Simulation summary

HfTi<sub>2</sub>Ni<sub>9</sub> [P4/mmm] by r2SCAN → volume 11.8 A^3/atom
F₆Li₂Th [P321] by r2SCAN+rVV10 → volume 10.9 A^3/atom
BaMn2H2 [C2/m] by r2SCAN → volume 17.9 A^3/atom
Na<sub>3</sub>Mn<sub>4</sub>Pd<sub>8</sub>O<sub>24</sub> [C2/m] by r2SCAN+U → volume 13.6 A^3/atom
KFe<sub>2</sub>OF<sub>5</sub> [Immm] by r2SCAN+U → volume 13.6 A^3/atom
K4FeCrS4 [I222] by r2SCAN → volume 25.9 A^3/atom
NaMn<sub>2</sub>CoPH<sub>5</sub> [I4mm] by r2SCAN+rVV10 → volume 9.6 A^3/atom
RbAl(SO<sub>4</sub>)<sub>2</sub> [P-3] by r2SCAN+rVV10 → volume 13.1 A^3/atom
K<sub>2</sub>BiScTe<sub>4</sub> [R-3m] by HSE06 → volume 34.7 A^3/atom
CeNiZn [P-62m] by r2SCAN → volume 18.0 A^3/atom
YCo<sub>4</sub>P<sub>3</sub> [P4/mmm] by PBE → volume 12.9 A^3/atom
Zr<sub>3</sub>Rh<sub>3</sub>Sn<sub>2</sub>Si [P-62m] by PBE → volume 18.3 A^3/atom
cubic Cs<sub>2</sub>AgFeCl<sub>6</sub> by r2SCAN → volume 27.2 A^3/atom
CuAuI<sub>2</sub> [P2<sub>1</sub>/m] by r2SCAN+rVV10 → volume 28.5 A^3/atom
TiV<sub>2</sub>MoC<sub>4</sub> [P3m1] by r2SCAN → volume 9.5 A^3/atom
MgAlSiN<sub>3</sub> [Cc] by HSE06 → volume 10.5 A^3/atom
Mg(OH)Cl [P6<sub>3</sub>mc] by r2SCAN+rVV10 → volume 12.6 A^3/atom
CuHf2N3 [R-3m] by r2SCAN → volume 12.9 A^3/atom
TaRh3H [Pm-3m] by r2SCAN → volume 12.0 A^3/atom
MnMoBr<sub>6</sub> [P312] by r2SCAN+U+rVV10 → volume 27.8 A^3/atom
BaPa<sub>2</sub>O<sub>6</sub> [P4/mmm] by PBEsol → volume 17.9 A^3/atom
Sn [Cmce] by r2SCAN → volume 34.6 A^3/atom; vs experiment: Sn (I41/amd): volume = 27.06 Å³/atom (298 K, diffraction)
Ag<sub>2</sub>TcBr<sub>6</sub> [Fm-3m] by r2SCAN → volume 28.0 A^3/atom
NaO [Cmce] by PBE → volume 13.5 A^3/atom; vs experiment: NaO (P-62m): volume = 12.40 Å³/atom (diffraction)